With r2SCAN, we obtain for Zr substituting for Lu in rock-salt LuS [Fm-3m] (1 in 16) a D(E) averaged from about 0.4 eV below to about 0.4 eV above EF of 0.390 states/eV per atom.

Calculations on ordered In0.6Al0.4N [Cm] with LDA (remark: doubtful: it includes the strain energy of another functional's geometry) yield a formation energy from the elements of -0.7 eV/atom.

Calculations on the (11-20) surface of GaAlN2 [R3m] (6.3 Å film) with PBE yield an ionization potential (IP) of 5.8 eV.

Calculations on ordered Hf0.5Zr0.5 (11-20) [P-6m2] (6.4 Å film) with r²SCAN+rVV10 (remark: doubtful: it includes the strain energy of another functional's geometry) yield a surface formation energy of 2.1 J/m².

Calculations on a (11-20)-oriented film of CuNi (about 7 Å thick ({110} on the underlying cubic axes)) with PBEsol yield an a-axis lattice constant of 4.282 angstrom, a unit cell dimension b of 4.313 angstrom, an average nearest-neighbor distance of 2.394 angstrom and a thickness between the outermost atoms of 6.136 angstrom.

With PET-OMat-S (machine-learned potential), we obtain for neutral V_S (site 6 of 8) in ordered Mg0.375Zn0.625S [Pm] (32-atom cell, from the pure elements) a formation enthalpy of 3.8 eV.

With PBEsol, we obtain for MoC (10-10) [P63/mmc] (7.5 Å film) an average nearest-neighbor distance of 2.119 angstrom, a slab thickness d between the centres of the outermost atoms of 6.124 angstrom and a shortest interatomic contact of 2.072 angstrom.

With r2SCAN, we obtain for AgNi (11-20) [P-6m2] (6.7 Å film) (remark: doubtful) a magnetic moment per atom of 0.3 μB/atom.

Calculations on Sr_K in rhombohedral NbKO3 [R3m] (25% Sr) with PBE yield an a-axis lattice constant of 5.704 angstrom, a unit cell dimension c of 6.986 angstrom, an average nearest-neighbor distance at the 12-coordinate dopant site of 2.811 angstrom and a volume change per atom of -2.108 %.

Calculations on neutral V_S (site 2 of 2) in KS [P-62m] (36-atom cell) with HSE06@PBE yield a calculated largest Eg near the Fermi energy of 2.715 eV and a calculated ε(lowest unoccupied) − ε(highest occupied) of 2.715 eV.

Calculations on As_S in wurtzite CdS (1 in 18) with PBE yield a calculated largest Eg near the Fermi energy of 0.670 eV and a calculated ε(lowest unoccupied) − ε(highest occupied) of 0.000 eV. As measured, undoped CdS (P63mc) has a band gap of 2.42 eV.

With HSE06@PBE, we obtain for SnGeSeTe [R3m] a calculated VBM–CBM gap of 0.6 eV.

Calculations on Zr2Au (001) [I4/mmm] (22.8 Å film) with PBE yield a D(E) averaged from about 0.2 eV below to about 0.2 eV above EF of 0.847 states/eV per atom.

With PBE, we obtain for bcc Fe (111) [Im-3m] (11.3 Å film) a magnetic moment per atom of 2.2 μB/atom.

With HSE06, we obtain for ZrMgN2 [R-3m] a calculated VBM–CBM gap of 2.1 eV.

Calculations on a (010)-oriented film of TiTaSi2 (about 10 Å thick (on the ordered crystal's own axes), with V for the outermost Ta) with r2SCAN yield a magnetic moment per atom of 0.3 μB/atom.